C4H6CdClN2O4P (P-1): calculated and measured properties

Volume. Calculations give 10.73 Å³/atom with r2SCAN+rVV10. Experiment gives 11.24 Å³/atom (293 K, diffraction).